Computed values

formula & space group & system & method & remark & result & experimental value \\
\hline
rhombohedral InBAs2 & R3m & same cell size and shape as InBP2 & r2SCAN meta-GGA & - & average DOS within approximately ±0.2 eV of the Fermi level 0.087 states/eV per atom & - \\
Nb2TiHfO8 & Pmmm & - & GGA-PBE & - & average DOS within approximately ±0.4 eV of the Fermi level 0.416 states/eV per atom; spin polarisation near the Fermi level 17.45 %; maximum local spin moment 0.280 μ_B & - \\
cubic V3Si & Pm-3n & same cell size and shape as Cr3Si & GGA-PBE & - & average DOS within approximately ±0.2 eV of the Fermi level 1.390 states/eV per atom & - \\
trigonal In2AlP2Sb & P3m1 & same cell size and shape as In2AlAs2Sb & r2SCAN+D3(BJ) & - & theoretical energy band gap 0.00 eV & - \\
cubic KTaO3 & Pm-3m & - & DFT-LDA & doubtful & hole conductivity effective mass (directional harmonic mean) 1.396 m0 & - \\
monoclinic La4O3Se3 & P2/m & - & GGA-PBEsol & - & ΔHf -2.51 eV/atom & - \\
trigonal BaSb2O6 & P-31m & - & PET-OMAD-S (machine-learned potential) & - & atomic volume 15.9 A^3/atom & volume = 15.59 Å³/atom (294 K, diffraction) \\
monoclinic Li2CuTeS3I & Cm & - & PET-MAD-S 1.6 (machine-learned potential) & - & atomic volume 23.7 A^3/atom & - \\